## NbON (#29)
HSE06 hybrid DFT results
calculated smallest direct gap: 2.35 eV
measured: NbON (P21/c): optical gap = 2.1 eV (at an unstated temperature, on a film)

## HgCl2 (#194)
HSE06+D3 results
calculated smallest direct gap: 4.14 eV
ρ: 4.17 g cm⁻³
decomposition energy (negative if stable): 230 meV atom⁻¹
measured: HgCl2 (Pnma): band gap = 4.4 eV, density = 5600 kg/m³, or 5.6 g/cm³

## CuSc3O5 (#55)
r²SCAN+U results
calculated smallest direct gap: 1.59 eV

## Cs3As4P3 (#146)
r²SCAN+rVV10 results
calculated smallest direct gap: 1.10 eV

## zinc-blende ScN (#216)
HSE06 hybrid DFT results
calculated smallest direct gap: 3.65 eV
ρ: 3.40 g cm⁻³
measured: ScN (Fm-3m): density = 4.2 g/cm³; ScN (rock-salt, Fm-3m): smallest direct gap = 2.1 eV

## Mg4Se3S (#166)
r²SCAN+rVV10 results
calculated smallest direct gap: 3.23 eV

## ScAlN2 (#26)
HSE06 hybrid DFT results
calculated smallest direct gap: 4.27 eV

## SiP (#194)
r²SCAN+rVV10 results
calculated smallest direct gap: 1.84 eV
measured: SiP (Cmc21): band gap = 1.71 eV

## ZnPt2O5 (Pnma)
HSE06 hybrid DFT results
calculated smallest direct gap: 3.32 eV
ρ: 8.99 g cm⁻³
decomposition energy (negative if stable): 45 meV atom⁻¹

## AlSb (#136)
HSE06 hybrid DFT results
calculated smallest direct gap: 1.53 eV
measured: AlSb (F-43m): smallest direct gap = 2.22 eV (300 K)

## NaTl2BiF6 (#15)
HSE06 hybrid DFT results
calculated smallest direct gap: 5.32 eV

## Na2CoF4 (#55)
HSE06 hybrid DFT results
calculated smallest direct gap: 5.06 eV

## As2O2S (#14)
HSE06 hybrid DFT results
calculated smallest direct gap: 3.84 eV

## Cu3NiPd2O6 (#98)
HSE06 hybrid DFT results
calculated smallest direct gap: 2.98 eV

## Cs2Rb3KTa2O8 (#146)
PBE0 results
calculated smallest direct gap: 5.68 eV
ρ: 4.50 g cm⁻³
decomposition energy (negative if stable): 22 meV atom⁻¹

## ZnInSbTe (#160)
HSE06 hybrid DFT results
calculated smallest direct gap: 1.03 eV

## SiTe2 (#43)
HSE06 hybrid DFT results
calculated smallest direct gap: 2.01 eV
calculated band gap with SOC: 1.93 eV
ρ: 3.93 g cm⁻³
decomposition energy (negative if stable): 8 meV atom⁻¹
measured: SiTe2 (phase not stated): density = 4.39 g/cm³

## NaMg2Si4As7 (#4)
DFT-LDA results
calculated smallest direct gap: 1.34 eV

## PtI2 (Pmna)
HSE06 hybrid DFT results
calculated smallest direct gap: 0.53 eV

## PbPtSe3 (#62)
HSE06 hybrid DFT results
calculated smallest direct gap: 0.94 eV

## As2Te2Se (#166)
HSE06+D3 results
calculated smallest direct gap: 1.12 eV
calculated band gap with SOC: 0.66 eV
ρ: 6.05 g cm⁻³
decomposition energy (negative if stable): 38 meV atom⁻¹
measured: As2Te2Se (amorphous): optical gap = 0.83 eV (298 K, glass; edge at 15% transmission, 0.178 cm thick (absorption about 8 cm-1), optical transmission)

## Cs2Te (#136)
HSE06 hybrid DFT results
calculated smallest direct gap: 1.97 eV
measured: Cs2Te (Pnma): band gap = 3.3 eV

## Cs2Sn5Si3B16N16F24 (#1)
HSE06 hybrid DFT results
calculated smallest direct gap: 5.29 eV
calculated band gap with SOC: 5.21 eV
ρ: 2.89 g cm⁻³
decomposition energy (negative if stable): 34 meV atom⁻¹

## Al2GeSe (#122)
HSE06 hybrid DFT results
calculated smallest direct gap: 1.99 eV
calculated band gap with SOC: 1.78 eV